Simulation summary

Formula	Symmetry	Case	expt.	Theory	Calculated bandgap energy [eV]
rhombohedral Hg3ZnSTe3	No. 160	-	-	TASK	0.0
1T-manganese(IV) oxide	No. 164	-	MnO2 (P42/mnm): band gap = 0.26 eV (powder)	rVV10	0.8
trigonal Ba3Hf2PbO9	No. 164	-	-	r2SCAN	3.5
zirconium sulfocarbide MAX phase	No. 194	-1.5% biaxial strain parallel to (10-10)	unstrained Zr2CS (211 MAX phase, hexagonal, P63/mmc): band gap = 0 eV (metallic, no gap)	HSE03	0.0
rhombohedral Cu3Se2	No. 155	-	-	AM05	0.0
cubic LiBC4As4	No. 215	-	-	HSE06	3.5
tetragonal Zn2SeS	No. 115	superlattice with 1/1 periodicity	-	DD-r2SCANH	3.3
monoclinic KMgAuSe2	No. 13	-	-	evGW@r2SCAN	3.9